DFT results

* rock salt CaS in Fm$\bar{3}$m: r2SCANh calculated smallest direct gap 4.262 eV; vs measured: smallest direct gap = 5.3 eV
* TiSiC$_{2}$ in R3m, +1% isotropic strain within the (0001) plane: GGA-PBEsol calculated smallest direct gap 1.391 eV
* zinc blende InP in F$\bar{4}$3m, under uniaxial strain of -2% in the [111] direction: HSE calculated smallest direct gap 1.272 eV; vs measured: unstrained InP (F-43m): band gap = 1.35 eV (300 K)
* 3R-CuRhO$_{2}$, +1.6% isotropic strain within the (0001) plane: GGA-PBEsol calculated smallest direct gap 1.020 eV
* antifluorite Li$_{2}$Se, -1% isotropic strain within the (111) plane: PBE0 calculated smallest direct gap 5.200 eV
* rock salt SrO, +2.25% isotropic strain within the (001) plane: HSE06@PBE calculated smallest direct gap 5.063 eV; vs measured: unstrained SrO (NaCl type, Fm-3m): smallest direct gap = 5.79 eV (single crystal, 2 K, direct gap at X point)
* hexagonal La$_{2}$O$_{2}$S in P$\bar{3}$m1: PBE+D3(BJ) calculated smallest direct gap 3.415 eV
* zinc blende CdSe, 3 GPa: LDA calculated smallest direct gap 0.477 eV; vs measured: CdSe (sphalerite, F-43m) at ambient pressure: band gap = 1.7 eV (300 K, direct)
* MgInAlO$_{4}$ in R3m: PBE+D4+U calculated smallest direct gap 2.819 eV
* NaMgAs in P4/nmm: HSE calculated smallest direct gap 1.784 eV
* gamma-LiBO$_{2}$: GGA-PBEsol calculated smallest direct gap 7.304 eV; vs measured: LiBO2 (P21/c): optical gap = 7.56 eV (vacuum-UV transmission cutoff)
* B3 AlAs, 4 GPa: GW (G0W0 from PBE) calculated smallest direct gap 3.431 eV; vs measured: AlAs (zincblende, F-43m) at ambient pressure: smallest direct gap = 3.02 eV (300 K, earlier measurement quoted from literature)
* ZnO in F-43m, +2% biaxial strain in the (001) plane, other dimensions held: GW (G0W0 from PBE) calculated smallest direct gap 1.650 eV; vs measured: unstrained ZnO (zinc blende, F-43m): band gap = 3.27 eV
* α-GeTe: GGA-PBE calculated smallest direct gap 0.512 eV
* PtS in P4$_{2}$/mmc, under uniaxial strain of -1.5% in the [001] direction: GGA-PBE calculated smallest direct gap 0.443 eV; vs measured: unstrained PtS (P42/mmc): optical gap = 0.8 eV (300 K, direct)
* tetragonal ZrO$_{2}$, +1% isotropic strain within the (001) plane: HSE06@PBE calculated smallest direct gap 5.995 eV; vs measured: ZrO2 (tetragonal, P42/nmc): smallest direct gap = 5.87 eV (film, nanostructure, 5 nm layers in Al2O3 nanolaminate, Al2O3 absorption subtracted, optical transmission and reflection)
* spinel Mg$_{2}$GeO$_{4}$, +2.25% biaxial (001) strain at constant perpendicular cell length: GGA-PBEsol calculated smallest direct gap 2.904 eV; vs measured: Mg2GeO4 (spinel, Fd-3m): optical gap = 5.1 eV (film, spectroscopic ellipsometry)
* ZnTiO$_{3}$ in R$\bar{3}$, cell parameters taken from CdTiO$_{3}$: mBJ calculated smallest direct gap 4.109 eV; vs measured: unstrained ZnTiO3 (R-3): band gap = 3.06 eV
* B$_{2}$AsSb in P$\bar{4}$m2, -2.25% isotropic strain within the (001) plane: GGA-PBE calculated smallest direct gap 0.989 eV
* HfPtSi in F-43m, -1.2% biaxial strain in the (001) plane: AM05+SOC calculated smallest direct gap 2.083 eV
* zinc-blende CdTe in F-43m, +3% uniaxial strain along [001], other dimensions held: PBE0@PBE calculated smallest direct gap 2.016 eV; vs measured: unstrained CdTe (zinc blende, F-43m): band gap = 1.5 eV
* TiSi2C3 in I-4m2, -1% biaxial strain in the (001) plane: HSE calculated smallest direct gap 1.688 eV
* Cd$_{2}$SSe in P$\bar{4}$m2, under uniaxial strain of +2% in the [001] direction: GGA-PBEsol calculated smallest direct gap 0.643 eV
* T2-MgAl2C2 in P-3m1, +1.6% biaxial strain in the (11-20) plane, other dimensions held: HSE calculated smallest direct gap 3.889 eV
* spinel MgAl$_{2}$S$_{4}$: PBE0@PBE calculated smallest direct gap 4.219 eV; vs measured: MgAl2S4 (Pnma): band gap = 4.14 eV (single crystal, 300 K, optical energy gap)
* antifluorite Na$_{2}$S: GW (G0W0 from PBE) calculated smallest direct gap 4.242 eV
* 6H-SiC in P63mc, +1.6% uniaxial strain along [0001]: GLLB-SC calculated smallest direct gap 4.391 eV; vs measured: unstrained SiC (3C, F-43m): smallest direct gap = 6.0 eV (298 K)
* Al$_{2}$BAs$_{3}$ in P3m1, sheared by +1.2% between the [1$\bar{1}$00] and [0001] axes: GW (G0W0 from PBE) calculated smallest direct gap 1.038 eV
* InScN$_{2}$ in P$\bar{4}$m2, cell parameters taken from InGaN$_{2}$: PBE0 calculated smallest direct gap 4.165 eV
* NaCl-type CaTe, 4 GPa: r2SCAN+D3(BJ) calculated smallest direct gap 2.891 eV
* InGaP$_{2}$ in P3m1: GW (G0W0 from PBE) calculated smallest direct gap 1.393 eV; vs measured: Ga0.5In0.5P (alloy, F-43m): band gap = 1.92 eV (298 K, totally disordered alloy, near 1:1 Ga:In)
* half-Heusler TaFeSb in F-43m: TPSS calculated smallest direct gap 1.573 eV